First-principles data

| Compound | Symmetry | System | Functional | Remark | Result | measured |
|---|---|---|---|---|---|---|
| Cs<sub>2</sub>AgBiCl<sub>6</sub> double perovskite | - | - | BLYP | - | theoretical band gap 1.9 eV | band gap = 2.77 eV (cubic double perovskite, powder, optical absorption) |
| B3 AlSb | - | at p = 2 GPa | PET-OMAD-S (machine-learned potential) | - | bulk modulus 61 GPa | AlSb (zincblende, F-43m) at ambient pressure: bulk modulus = 57 GPa (EDXD) |
| marcasite-type FeSe<sub>2</sub> | - | +2% strain applied along the [001] axis | DFT-PBEsol | - | lowest optical phonon at the zone centre (negative if imaginary) 150.3 cm⁻¹; mean lattice thermal conductivity at 300 K 28.14 W/(m K); mean lattice thermal conductivity at 300 K with a single isotope of each element 33.30 W/(m K) | unstrained FeSe2 (Pnnm): thermal conductivity = 7.96 W/(m K) (polycrystal, 99.7% dense, 300 K, less the electrons' part, laser flash) |
| rock-salt TaC | Fm-3m, cubic | - | DFT-PBEsol | - | lattice constant a 4.439 Å; density 14.65 g/cm³; mean distance to the nearest neighbour 2.219 Å; shortest distance from Ta to its first shell of neighbours 2.219 Å; longest distance from Ta to its first shell of neighbours 2.219 Å | a = 4.455 Å (B1 (NaCl), MC_x), density = 14.5 g/cm³ (fcc) |
| CdI2-type PdTe<sub>2</sub> | - | - | DFT-PBEsol | - | density of states within about 0.2 eV of the Fermi level 0.479 states/eV per atom; mean Fermi velocity 6.661 10⁵ m/s; Drude plasma energy (mean over directions) 5.774 eV; Drude plasma energy (in the basal plane) 5.973 eV; Drude plasma energy (along c) 5.353 eV; resistivity times mean free path, ρλ (mean over directions) 12.49 10⁻¹⁶ Ω m² | plasma energy = 4.5 eV (roughly, in the basal plane, at a low temperature, from the optical conductivity's spectral weight, on a single crystal), plasma energy = 4.5 eV (in the basal plane, 10 K, infrared reflectivity) |
| zinc-blende BP | F-43m | +0.75% biaxial strain in the (110) plane | DFT-PBE | doubtful | mean electron effective mass 0.32 electron masses | unstrained BP (zincblende, F-43m): electron mass = 0.67 m_e (300 K) |
| Mg<sub>2</sub>Si | Fm-3m, cubic | -2.25% strain applied along the [110] axis | PBEsol on HSE06 bands+SOC | - | electron mobility at 300 K (mean over directions) 508.6 cm²/(V s); electron mobility at 300 K (along the stress) 365.5 cm²/(V s); electron mobility at 300 K (across the stress, on average) 580.1 cm²/(V s); hole mobility at 300 K (mean over directions) 281.1 cm²/(V s); hole mobility at 300 K (along the stress) 583.1 cm²/(V s) | unstrained Mg2Si (Fm-3m): electron mobility = 400 cm²/(V s) (298 K), hole mobility = 65 cm²/(V s) (300 K, Hall mobility) |
| LiMgPdCd | F-43m, cubic | - | DFT-PBEsol | - | formation energy -0.5 eV per atom | - |
| Ca3TlCd2 | P-3m1 | - | PET-OMAD-S (machine-learned potential) | - | transverse speed of sound in a polycrystal 1.953 km/s; elastic Debye temperature 214.8 K | - |
| MoP | P-6m2, hexagonal | - | vdW-DF | - | resistivity times mean free path, ρλ (in the basal plane) 13.58 10⁻¹⁶ Ω m²; resistivity times mean free path, ρλ (along c) 9.432 10⁻¹⁶ Ω m² | - |
| zinc-blende CdS | - | (001) plane strained biaxially by +4.5%, remaining dimensions unchanged | DFT-PBEsol | doubtful | mean electronic relative permittivity 6.750; long-wavelength refractive index (mean over directions) 2.598 | unstrained CdS (hawleyite, F-43m): refractive index = 2.5 (at 589 nm); unstrained CdS (zincblende, F-43m): electronic permittivity = 5.27 |
| HfCl<sub>2</sub> | Fm-3m, cubic | - | SevenNet-l3i5 (machine-learned potential) | - | volume 21 Å³ per atom | - |